DFT results

Task: estimate the PET-OMAD-S (machine-learned potential) result for Cl substituting for S (site 2 of 3) in WMoS3Te (P3m1) (1 in 12) (remark: doubtful: it includes the strain energy of another functional's geometry).
Answer: substitution energy E_sub 0.78 eV

Task: estimate the DFT-LDA result for Ge substituting for Si (site 2 of 2) in alpha-Si3N4 (P31c) (1 in 12) (remark: doubtful: it includes the strain energy of another functional's geometry).
Answer: substitution energy E_sub 2.51 eV

Task: estimate the MACE-MPA-0+D3(BJ) (machine-learned potential) result for SnGe₂SiO₈ (Pmmm).
Answer: formation energy -2.03 eV/atom

Q: What does r2SCAN meta-GGA give for Si₂GeS₆ (C2) (remark: doubtful)?
A: The hole effective mass mh* harmonically averaged over directions is 2.804 m₀.

Q: What does DFT-LDA give for the (0 0 1) Al₃Ru₂ surface (I4/mmm) (thickness t = 21.4 Å) (remark: doubtful)?
A: The electronic density of states near the Fermi level (within about 0.2 eV) is 0.223 states/eV per atom.

Q: What does PET-OMat-S (machine-learned potential) give for the (1 0 0) low-temperature Ir₂LaSi₂ surface (thickness t = 6.2 Å)?
A: The surface energy σ is 1.64 J/m².

Q: What does HSE06@PBE give for a sheet of HfSn2S5Se (Cm) (1 layer) (remark: doubtful)?
A: The electron affinity (EA) is 5.31 eV.

As measured, TiHfO4 (orthorhombic alpha-PbO2 type, disordered, Pbcn) has a formation enthalpy of -2034 kJ/mol (powder, 298 K, oxide-melt solution calorimetry with tabulated oxide enthalpies).
Task: estimate the MACE-MPA-0+D3(BJ) (machine-learned potential) result for TiHfO₄ (P2/c) (remark: doubtful: it relaxed to a cell whose proportions differ from the given one's by over 8%).
Answer: formation energy -3.50 eV/atom